First-principles data

## tetragonal Ti<sub>5</sub>SiMo<sub>2</sub>Ru<sub>4</sub> (No. 139)
rVV10 results
remark: doubtful: it includes the strain energy of another functional's geometry
enthalpy of formation: -0.5 eV per atom

## KScSSe (P3m1)
DFT (PBEsol) results
remark: without LO-TO splitting
maximum zone-center phonon frequency (no LO-TO splitting): 314 cm^-1

## In4As3Sb (P3m1)
DFT (r2SCAN) results
remark: without LO-TO splitting
maximum zone-center phonon frequency (no LO-TO splitting): 219 cm^-1

## trigonal CaLa<sub>2</sub>Te<sub>3</sub> (No. 164)
hybrid DFT (HSE06) results
average volume per atom: 33 Å³/atom

## trigonal S (No. 154), [0001] axis strained by +1.5%, remaining dimensions unchanged
r2SCAN+D3(BJ) results
theoretical smallest valence-to-conduction band gap at the same k-point: 2.198 eV

## LT-ZrMo<sub>2</sub>O<sub>8</sub>, -1% uniaxial deformation along [001]
DFT (PBEsol) results
average volume per atom: 18 Å³/atom
measured: unstrained ZrMo2O8 (Pmn21): volume = 17.87 Å³/atom (diffraction)

## hexagonal Zr<sub>3</sub>Ga (No. 194)
hybrid DFT (HSE06) results
average volume per atom: 21 Å³/atom

## rhombohedral RaAlInBr<sub>6</sub> (No. 146)
SOGGA results
remark: doubtful
hole eff. mass (directional harmonic avg.): 2.164 mₑ

## tetragonal YPd<sub>6</sub>Zn (No. 123)
DFT (r2SCAN) results
phonon resistivity ρ<sub>ph</sub> perpendicular to c at T = 300 K: 27.48 micro-ohm cm
ρ<sub>c</sub> (phonon-limited, 300 K): 25.69 micro-ohm cm
electron-phonon coupling constant λ: 0.451
mean free path of electrons at 300 K: 6.380 nm

## MgIn2GeN4 (I-4)
hybrid DFT (HSE06) results
theoretical E<sub>g</sub>: 2.0 eV

## Cd3N2 (C2/m)
r2SCAN+D4 results
average volume per atom: 15 Å³/atom

## tetragonal RbAg<sub>2</sub>H<sub>2</sub>F (No. 139)
DFT (LDA) results
remark: doubtful
average high-frequency dielectric constant: 9.512
static refractive index n(0) averaged over directions: 3.084

## monoclinic InScGaAl<sub>2</sub>N<sub>5</sub> (No. 8)
evGW@r2SCAN results
theoretical E<sub>g</sub>: 3.6 eV

## trigonal Zr<sub>2</sub>Ru (No. 164)
WC results
density of states N(E) averaged over approximately E<sub>F</sub> ± 0.2 eV: 1.190 states/eV per atom

## tetragonal Cs<sub>2</sub>NiF<sub>5</sub> (No. 123)
DFT (PBEsol) results
G<sub>VRH</sub>: 14.48 GPa
VRH Young's modulus: 36.54 GPa
Γ-point frequency of the computational cell's topmost phonon branch: 573.0 cm^-1
largest local spin magnetic moment μ<sub>spin</sub>: 0.591 Bohr magnetons
Poisson's ratio (Hill): 0.261
longitudinal sound velocity v<sub>l</sub> (polycrystalline): 3.239 km s⁻¹

## monoclinic TaNbO<sub>2</sub>Br<sub>4</sub>I<sub>2</sub> (No. 8)
r2SCAN+D3(BJ) results
mass density: 5.209 g/cc
mean nearest-neighbour distance: 2.328 Å
a-axis length: 14.04 Å
b: 3.834 Å
lattice constant c: 12.09 Å
conventional unit-cell parameter β: 120.5 °

## orthorhombic Ga<sub>3</sub>AlAs<sub>2</sub>Sb<sub>2</sub> (No. 25)
DFT (PBEsol) results
bulk modulus K: 59 GPa

## tetragonal MnCoZn<sub>4</sub> (No. 123), -2% uniaxial deformation along [100]
DFT (LDA) results
magnetization M: 0.4 μB/atom

## HfTaAsP (P-6m2)
MACE-MPA-0 (machine-learned potential) results
single-crystal elastic constant C44: 130.1 GPa
Poisson's ratio (Hill): 0.269
longitudinal sound velocity v<sub>l</sub> (polycrystalline): 4.769 km s⁻¹
aggregate shear-wave velocity V<sub>S</sub>: 2.680 km s⁻¹
Θ<sub>D</sub> (elastic): 339.8 K

## hexagonal Hf<sub>3</sub>Ru<sub>3</sub>BP<sub>2</sub> (No. 189)
PET-OMat-S (machine-learned potential) results
G<sub>VRH</sub>: 99.77 GPa
VRH Young's modulus: 257.6 GPa
single-crystal elastic constant C11: 338.4 GPa
single-crystal elastic constant C12: 126.1 GPa
single-crystal elastic constant C13: 160.3 GPa
single-crystal elastic constant C33: 281.9 GPa

## rhombohedral SnTe (No. 166)
r2SCAN+rVV10 results
average volume per atom: 34 Å³/atom
measured: SnTe (Fm-3m): volume = 31.55 Å³/atom (diffraction)

## trigonal BaFe<sub>2</sub>O<sub>6</sub> (No. 162)
hybrid DFT (HSE06) results
remark: not the ground state
single-crystal elastic constant C33: 148.3 GPa
single-crystal elastic constant C44: 36.41 GPa
Γ-point frequency of the computational cell's topmost phonon branch: 687.5 cm^-1
largest local spin magnetic moment μ<sub>spin</sub>: 2.689 Bohr magnetons
Poisson's ratio (Hill): 0.308
longitudinal sound velocity v<sub>l</sub> (polycrystalline): 5.911 km s⁻¹

## monoclinic NaLiZrSe<sub>3</sub> (No. 12), -1.6% (001) biaxial strain
DFT (r2SCAN) results
average volume per atom: 22 Å³/atom

## trigonal RbNaZn<sub>2</sub>Sb<sub>2</sub> (No. 164)
PET-OMat-S (machine-learned potential) results
lowest Γ-point phonon frequency excluding acoustic modes (imaginary reported as negative): 37.53 cm^-1
directionally averaged lattice thermal conductivity κ<sub>L</sub> at 300 K: 0.921 W/m·K
κ<sub>L</sub> (⊥ c, 300 K): 1.265 W/m·K
phonon thermal conductivity along the c-axis at 300 K: 0.233 W/m·K
lattice thermal conductivity (κ<sub>xx</sub> + κ<sub>yy</sub> + κ<sub>zz</sub>)/3 at 300 K with one isotope per element: 0.928 W/m·K

## tetragonal ordered Mg<sub>0.2</sub>Cd<sub>0.8</sub>Te (No. 119), -1% (001) biaxial strain
r2SCANh results
theoretical E<sub>g</sub>: 2.0 eV

## tetragonal TiZnBi (No. 139)
PET-OMat-S (machine-learned potential) results
single-crystal elastic constant C44: 15.92 GPa
Poisson's ratio (Hill): 0.336
longitudinal sound velocity v<sub>l</sub> (polycrystalline): 3.253 km s⁻¹
aggregate shear-wave velocity V<sub>S</sub>: 1.616 km s⁻¹
Θ<sub>D</sub> (elastic): 195.4 K

## Ni3Ag (C2/m)
DFT (PBEsol) results
remark: doubtful: it relaxed to a cell whose proportions differ from the given one's by over 8%
density of states N(E) averaged over approximately E<sub>F</sub> ± 0.4 eV: 1.327 states/eV per atom
spin polarization near the Fermi level: -62.37 %
Γ-point frequency of the computational cell's topmost phonon branch: 287.8 cm^-1
largest local spin magnetic moment μ<sub>spin</sub>: 0.697 Bohr magnetons

## rhombohedral KCoSe<sub>2</sub> (No. 160)
DFT (PBEsol) results
single-crystal elastic constant C13: 31.25 GPa
single-crystal elastic constant C33: 90.36 GPa
single-crystal elastic constant C44: 28.38 GPa
Poisson's ratio (Hill): 0.261
longitudinal sound velocity v<sub>l</sub> (polycrystalline): 4.511 km s⁻¹
aggregate shear-wave velocity V<sub>S</sub>: 2.566 km s⁻¹

## tetragonal Cs<sub>4</sub>TlI<sub>4</sub>Cl (No. 79)
hybrid DFT (HSE06) results
lowest Γ-point phonon frequency excluding acoustic modes (imaginary reported as negative): 25.13 cm^-1

## hexagonal K<sub>2</sub>HfH<sub>6</sub> (No. 189), +1% (0001) biaxial strain
HSE06+BSE results
lowest direct exciton binding energy: 1.079 eV
optical gap (lowest bright exciton): 4.157 eV
index of refraction n at a wavelength of 589 nm accounting for electron-hole attraction: 2.160

## orthorhombic TaPt (No. 38), with the lattice vectors of MoPt
DFT (r2SCAN) results
mean nearest-neighbour distance: 2.687 Å
average distance from the Ta site to its 12 nearest neighbors: 2.790 Å

## tetragonal HfAu (No. 129), with the lattice vectors of TaAu
DFT (r2SCAN) results
density of states N(E) averaged over approximately E<sub>F</sub> ± 0.2 eV: 0.487 states/eV per atom